Computed values

formula & space group & system & functional & remark & magnetic moment per atom [μ_B/atom] & experiment \\
\hline
Pu$_2$SOF$_2$ & P$\bar{4}$m2 & ordered P$\bar{4}$m2 structure with 100% unlike-atom pairs & DFT (PBEsol) & - & 1.67 & - \\
cubic perovskite VCaO$_3$ & - & - & DFT-LDA & doubtful & 0.04 & - \\
Cu$_2$FeMnTe$_4$ & P$\bar{4}$2m & - & r2SCAN meta-GGA & - & 0.00 & - \\
TaMoCo3Cu & R3m & - & WC & doubtful: the result may owe much to the strain of another method's geometry & 0.58 & - \\
D019 MoCo3 & P63/mmc & -1% uniaxial strain along [1-100] & r2SCAN meta-GGA & - & 0.38 & - \\
Ti$_2$VS$_2$Se$_4$ & P3m1 & - & r2SCAN meta-GGA & - & 0.12 & - \\
VNiO$_4$ & Imma & (001) biaxial strain, ε$_∥$ = +2.4%, ε$_⊥$ = 0 & DFT (PBEsol) & - & 0.05 & - \\
Mn$_3$BaO$_4$ & Cmmm & - & DFT (PBEsol) & doubtful & 1.31 & - \\
RbZnCrF6 & P312 & - & SCAN0 & - & 0.33 & - \\
Sc3CoRh2Pt6 & C2/m & -3.6% biaxial strain in the (001) plane, other dimensions held & DFT (PBEsol) & - & 0.07 & - \\
Ti$_2$WS$_6$ & P$\bar{3}$1m & - & r2SCAN meta-GGA & - & 0.22 & - \\
L21 GaCo$_2$Fe & - & under biaxial strain of -1.6% in the (001) plane & r2SCAN meta-GGA & - & 1.28 & unstrained GaCo2Fe (Fm-3m): saturation moment per atom 1.292 μB \\
CmCl$_3$ & P6$_3$/m & [11$\bar{2}$0], [1$\bar{1}$00] shear strain component = +2.4% & r2SCAN meta-GGA & - & 1.75 & - \\
Ir$_3$Co$_3$Cr$_2$ & Fmmm & - & r2SCAN meta-GGA & doubtful & 0.11 & - \\
AlMn$_2$B$_2$ MAB phase & Cmmm & under biaxial strain of +1.2% in the (001) plane & TASK & - & 0.97 & - \\
VFeSb$_2$O$_8$F$_2$ & P$\bar{1}$ & - & HSE06 hybrid DFT & - & 0.21 & - \\
Al$_2$CoNi & P4/mmm & - & r2SCAN meta-GGA & - & 0.26 & - \\
TiKTe$_2$ & R3m & - & TPSS & - & 0.25 & - \\
Ni$_4$PtMn$_2$Fe & Pmmm & - & BLYP & not the ground state & 1.57 & - \\
AgCo$_7$Ta$_4$ & R$\bar{3}$m & -3% strain along [1$\bar{1}$00], no Poisson relaxation & DFT (PBEsol) & - & 0.00 & - \\
Ni$_2$Co$_3$Pd$_2$ & R3m & - & r2SCAN meta-GGA & - & 1.12 & - \\
ZrMnLi$_2$Se$_4$ & P2/m & AFM stacking of FM (100) layers & HSE06 hybrid DFT & - & 0.00 & - \\
Mn2Mo3Pt2Ni3 & P4/mmm & +2% biaxial strain in the (110) plane, other dimensions held & BEEF-vdW & - & 0.80 & - \\
Mn2CuSi & F-43m & - & DFT (PBEsol) & doubtful & 0.25 & - \\
Fe$_9$PdPt$_2$ & P4/mmm & -1% axial strain in the [001] direction & DFT (PBEsol) & - & 2.07 & - \\
NiGeO3 & R-3 & on the lattice of NiTiO3 & HSE06 hybrid DFT & - & 0.00 & - \\
LiFeS2 & I-42d & - & DFT (PBEsol) & - & 0.00 & - \\
CrO & P42/mmc & - & PBEsol+SOC & not the ground state & 1.62 & - \\
CuFeSi & Cmcm & pressurized to 4 GPa & DFT (PBEsol) & - & 0.00 & - \\
AlNi$_6$Mn & P4/mmm & - & r²SCAN+SOC & - & 0.79 & AlNi6Mn (alloy, Pm-3m): saturation moment per atom 0.4662 μB (vibrating sample magnetometer down to 4.2 K) \\
RuNi5 & Amm2 & +3.6% biaxial strain in the (010) plane & HSE06 hybrid DFT & doubtful: the cells may be in different spin or electronic states, so their differences needn't come from the stated change & 0.93 & - \\
AlCo$_4$Hf$_3$ & R$\bar{3}$m & - & DFT-LDA & - & 0.16 & - \\